When Cu2 F8 Gd1 Tl1 (I422, tetragonal) is calculated with DFT (r2SCAN), the volume is 14.7 Å³ per atom.
When RbBeAs (C2/m) is calculated with r2SCAN+rVV10, the volume is 26.0 Å³ per atom.
We ran r2SCAN+U on Cr1 F6 Ra2 (I4/mmm, tetragonal) (remark: the magnetic order is undecided) and found that its total magnetic moment per atom is 0.44 μB/atom.
We ran r2SCAN+rVV10 on Li2 O7 Sn3 (C2/m, monoclinic) (gap: HSE06, wavelength: 589, thickness: 500) and found that its calculated Kane energy EP of the lowest direct interband transition is 0.61 eV.
We ran DFT (r2SCAN) on Eu3BN3 (P4/mmm) and found that its volume is 15.9 Å³ per atom.
When spinel CdCr₂S₄ (Fd3̄m, cubic) is calculated with PBEsol+DMFT at 600 K, the share of the density of states projected onto magnetic ions at the poorer edge of that gap is 58 %.
When Ba2 Fe1 Mo1 O6 (P4/mmm, tetragonal) is calculated with DFT (r2SCAN) (remark: the magnetic order is undecided), the maximum local moment m_max is 3.78 μ_B, the saturation magnetic polarisation Js is 0.35 T, the modulus of the electron spin polarization P(EF) is 100 % and the energetic preference for ferromagnetism over the lowest-lying alternative ordering is 0.5 meV per magnetic atom. As measured, Ba2 Fe1 Mo1 O6 (Fm-3m) has an ordered moment of 4.1 μB (for Fe, 10 K, neutron powder diffraction) and a net moment of 0.39 μB/atom (give or take 0.1, with Fe on 1.5% of the Mo sites, at 5 K, by SQUID magnetometry, on a polycrystal).
We ran DFT (r2SCAN) on F6 Ge1 Mn1 (R3̄, rhombohedral) and found that its volume is 12.7 Å³ per atom.
When AgNiRuO4 (P2/m) is calculated with r2SCAN+U, the total magnetic moment per atom is 0.14 μB/atom.
We ran DFT (r2SCAN) on MgV7O8 (Fm-3m) and found that its total magnetic moment per atom is 0.00 μB/atom.
When Bi1 Hf2 Na1 O6 (Pmc2₁, orthorhombic) is calculated with DFT (r2SCAN), the ε∞ (r2SCAN) is 4.76.
We ran DFT (r2SCAN) on Br5 F1 K2 V2 (Pmn2₁, orthorhombic) and found that its calculated smallest direct gap is 2.40 eV.
When Hg1 Na4 P2 (R3̄m, rhombohedral) is calculated with DFT (PBE), the volume is 26.8 Å³ per atom. In the lab, Hg1 Na4 P2 (R-3m) shows a volume of 26.32 Å³/atom (diffraction).
We ran r2SCAN+U on Fe1 O4 P1 (C2/c, monoclinic) and found that its compression modulus is 42 GPa. Experiment gives Fe1 O4 P1 (P3121) a bulk modulus of 24.2 GPa (high-pressure neutron powder diffraction).
When H1 I2 K1 (I4/mcm, tetragonal) is calculated with hybrid DFT (HSE06), the calculated smallest direct gap is 4.83 eV.
When Br4 In1 K3 (Pm3̄m, cubic) is calculated with DFT (r2SCAN), the mass per unit volume is 3.17 g/cc, the ΔE vs. competing phases is 9 meV per atom and the cohesive energy of the solid is 2.96 eV atom⁻¹.
We ran r2SCAN+rVV10 on Bi1 Cu1 I4 (Imma, orthorhombic) and found that its volume is 36.8 Å³ per atom.
When La1 N3 W1 (C2/m, monoclinic) is calculated with DFT (r2SCAN), the volume is 20.7 Å³ per atom.
When TlHgF3 (R3c) is calculated with hybrid DFT (HSE06), the total magnetic moment per atom is 0.00 μB/atom.
We ran DFT (r2SCAN) on Ca1 Pt1 Zn1 (F4̄3m, cubic) and found that its heat of formation is -0.61 eV atom⁻¹.
When MoF3 (P4/mmm) is calculated with DFT (r2SCAN), the total magnetic moment per atom is 0.00 μB/atom.
We ran DFT (PBE) on Cl5 Cs3 Ni1 (I4/mcm, tetragonal) and found that its maximum local moment m_max is 1.43 μ_B, its saturation magnetic polarisation Js is 0.07 T and its energetic preference for ferromagnetism over the lowest-lying alternative ordering is 0.0 meV per magnetic atom.
When NH4Se2Br3 (C2) is calculated with r2SCAN+D4, the volume is 23.6 Å³ per atom.
When NiAl2O4 (R3m) is calculated with r2SCAN+U, the total magnetic moment per atom is 0.00 μB/atom.